crystal  space group  case  functional  remark  result  lab value
HfPo  F-43m  -  hybrid DFT (HSE06)  -  calculated energy gap 0.00 eV  -
Ti3Se4  C2/m  -  PBEsol+DMFT  -  max. long-lived d moment (PM state) 0.481 μB; largest instantaneous d-shell moment m_inst 1.600 μB; quasiparticle mass enhancement factor m*/mb 1.384  -
MnGaAl  P42/mmc  -  PBEsol+DMFT  -  max. long-lived d moment (PM state) 1.421 μB; largest instantaneous d-shell moment m_inst 2.342 μB; quasiparticle mass enhancement factor m*/mb 3.107  -
TaV2  Cmmm  -  DFT (r2SCAN)  -  average volume per atom 15.0 Å^3/atom  TaV2 (Fd-3m): volume = 15.29 Å³/atom (diffraction)
C16H8N2  P-1  at 1 GPa  r2SCAN+D3(BJ)  doubtful: two programs disagree under rVV10  volume strain εV -6.382 %  -
Co6AlGaSi4  P6/mmm  -  DFT (r2SCAN)  -  formation enthalpy -0.35 eV atom⁻¹  -
Nb2MoO8  Cmm2  -3.6% uniaxial strain along [010], other dimensions held  WC  -  calculated energy gap 1.10 eV  -
V6MnCo  Cmmm  -0.75% biaxial strain in the (010) plane  r2SCAN+rVV10  -  average volume per atom 12.0 Å^3/atom  -
FeTaNbO6  Cm  spins 120° spiral  DFT (LDA)  -  largest atomic spin magnetic moment 3.482 μB; total energy with respect to the ferromagnetically initialised state 32.99 meV per Fe atom  -
CuSn3Zn2O6  Cmm2  -  vdW-DF-cx  -  largest atomic spin magnetic moment 0.002 μB  -
Fe5Ga2Sn  I4/mmm  -  DFT (r2SCAN)  -  calculated energy gap 0.00 eV  -
UReB3  P63/mmc  +1.6% uniaxial strain along [11-20]  MACE-MPA-0 (machine-learned potential)  -  E_strained − E_unstrained 4.297 meV atom⁻¹; tension-positive uniaxial stress 7.484 GPa  -
Zr4RuAlC2  P-6m2  -  DFT (r2SCAN)  -  a-axis lattice constant 3.282 Å; c-axis lattice parameter 14.13 Å; mass per unit volume 6.510 g cm⁻³; average nearest-neighbor distance 2.452 Å; minimum first-shell distance around Ru 2.791 Å; longest Ru–X distance (X = first-shell neighbor) 2.791 Å  -
MnNi5  Cmmm  -  MACE-MPA-0 (machine-learned potential)  -  average volume per atom 11.3 Å^3/atom  -
Ba2Rh2Zn  R-3m  +1.6% biaxial strain in the (10-10) plane, other dimensions held  DFT (r2SCAN)  -  DOS within ~0.2 eV of EF 0.686 states/eV per atom; E_strained − E_unstrained 3.107 meV atom⁻¹; mean in-plane normal stress in the tension-positive convention 0.962 GPa  -
Mn2Co4SiGe  P4/mmm  +1% biaxial strain in the (001) plane  MACE-MPA-0 (machine-learned potential)  -  E_strained − E_unstrained 1.597 meV atom⁻¹; mean in-plane normal stress in the tension-positive convention 2.232 GPa  -
Sc4PtNi2Al  R-3m  -1% biaxial strain in the (0001) plane  DFT (PBEsol)  -  average volume per atom 16.6 Å^3/atom  -
Fe2Al3Si  Fd-3m  -  BEEF-vdW  -  formation enthalpy -0.38 eV atom⁻¹  -
UCo6Ge6  P6/mmm  -  SevenNet-l3i5 (machine-learned potential)  -  formation enthalpy -0.26 eV atom⁻¹  -
Co3In2B2  Cmmm  -  DFT (PBEsol)  without LO-TO splitting  ω_max(Γ) 847 cm⁻¹  -
Bi2OS2  P4/nmm  -  MVS  -  calculated lowest direct band-gap energy E_dir 1.260 eV  optical gap = 0.99 eV (from a Tauc plot that assumes a direct transition, at an unstated temperature, by diffuse reflectance, on a powder)
VFePdNi  P2/m  -  DFT (r2SCAN)  doubtful  bulk modulus 161 GPa  -
strontium monoxide  P63/mmc  -2% biaxial strain in the (11-20) plane  HSE06+BSE  -  reflectivity at 589 nm 12.59 %; index of refraction n for 589 nm light 2.100  unstrained SrO (Fm-3m): refractive index = 1.87 (at 589.3 nm, 293 K)
Rb2K2ZnP2  R-3m  +2.4% uniaxial strain along [1-100]  DFT (LDA)  -  average volume per atom 33.6 Å^3/atom  -
RuNiAl2  P4/mmm  +3% biaxial strain in the (100) plane, other dimensions held  DFT (r2SCAN)  -  average nearest-neighbor distance 2.560 Å; minimum first-shell distance around Ni 2.560 Å; longest Ni–X distance (X = first-shell neighbor) 2.609 Å  -
Ca2LaScCu2Se6  Pm  -  hybrid DFT (HSE06)  -  a-axis lattice constant 8.333 Å; unit-cell parameter b 4.005 Å; c-axis lattice parameter 8.897 Å; mass per unit volume 4.949 g cm⁻³; average nearest-neighbor distance 2.678 Å; lattice angle β of the conventional cell 102.2 deg  -
NaAc2FeSe6  Fm-3m  -  r2SCAN+rVV10  -  formation enthalpy -1.23 eV atom⁻¹  -
Zr2CdC  P63/mmc  -  DFT (PBEsol)  -  lowest zone-center optical phonon frequency (negative if imaginary) 29.60 cm⁻¹  -
Hf2NbMo3  R-3m  -  DFT (PBEsol)  -  DOS within ~0.2 eV of EF 0.595 states/eV per atom; Hill-averaged shear modulus GH 69.17 GPa; E_Hill 185.6 GPa; c11 298.3 GPa; c12 156.0 GPa; c13 139.8 GPa  -
LaIrSi  P213  at 0.5 GPa  PET-OMat-S (machine-learned potential)  -  average volume per atom 22.1 Å^3/atom  LaIrSi (P213) at ambient pressure: volume = 21.47 Å³/atom (diffraction)
Ba2Ca2LiZn  Amm2  -  PET-OMat-S (machine-learned potential)  without LO-TO splitting  ω_max(Γ) 302 cm⁻¹  -
Sc4SiSe2S  Cmmm  -  hybrid DFT (HSE06)  doubtful: it includes the strain energy of another functional's geometry  relative energy E_rel (reference: I4/mmm ordering) 16.69 meV atom⁻¹  -